[AM05] YCa2SrSe4 (P2/m): DOS within ~0.4 eV of EF = 0.277 states/eV per atom
[DFT-LDA] Ga2SeS, sheet: electron effective mass = 0.19 m_0
[GGA-PBEsol] TbIr2Si2 (I4/mmm), (100) surface, 6.1 Å film: net spin moment = 1.2 μ_B/atom
[r²SCAN] WTa3C3 (R3m), neutral W_i defect, 28-site supercell: DOS within ~0.4 eV of EF = 0.369 states/eV per atom
[HLE17] ZnMn3F8 (C222), neutral Vac_F defect (site 3 of 3), 36-site supercell (remark: not the ground state): net magnetic moment of the simulation cell (spin only) = 43.99 μB, largest single-site spin moment (m_max) = 4.727 μB
[BEEF-vdW] PbSr4Se5 (I4/m), (100) slab, 14.7 Å thick: electron affinity = 2.6 eV
[WC] Nb6Mo5Mn (Immm), (001) surface, 13.4 Å film: E_vac − EF = 4.2 eV
[GW (G₀W₀@HSE06)] β-gallium(II) sulfide (P63/mmc), Al_Ga defect, 1/16 substitution: computed largest energy gap near the Fermi level = 2.756 eV, computed energy separation between the highest filled and lowest empty states = 2.756 eV [measured: undoped GaS (P63/mmc): band gap 2.55 eV (derivative of transmittance and reflectance spectra)]
[r2SCAN+rVV10] Zn2Ag2TeO6 (C2/m): electron effective mass = 0.45 m_0
[BEEF-vdW] Nb5Si2P (Fmmm), neutral P_Si defect, 32-site supercell: DOS within ~0.4 eV of EF = 0.550 states/eV per atom
[r2SCAN-L] Ga2TiF8 (C2/m), Ge_Ga defect, 1/6 substitution (remark: doubtful: it includes the strain energy of another functional's geometry): substitution energy E_sub = 1.6 eV
[GGA-PBEsol] Al2Ti3Hf (P-3m1), Nb_Hf defect, 1/6 substitution: substitution energy E_sub = 0.1 eV
[HSE12s] titanium monosilicide (Cmcm), (010) slab, 14.0 Å thick: computed band gap = 0.0 eV [measured: bulk TiSi (Pnma): band gap 0 eV (metallic, no gap)]
[r2SCAN+D3(BJ)-ATM] Ti6CN2 (P42/mnm): enthalpy of formation = -1.3 eV per atom
[r²SCAN] Ga2Ru2YC (P4/mmm), neutral Vac_C defect, 24-site supercell: DOS within ~0.4 eV of EF = 0.400 states/eV per atom
[HSE] TiZrBa2N4 (P4mm), O_N defect (next to 1 Zr), 1/16 substitution: computed energy separation between the highest filled and lowest empty states = 0.000 eV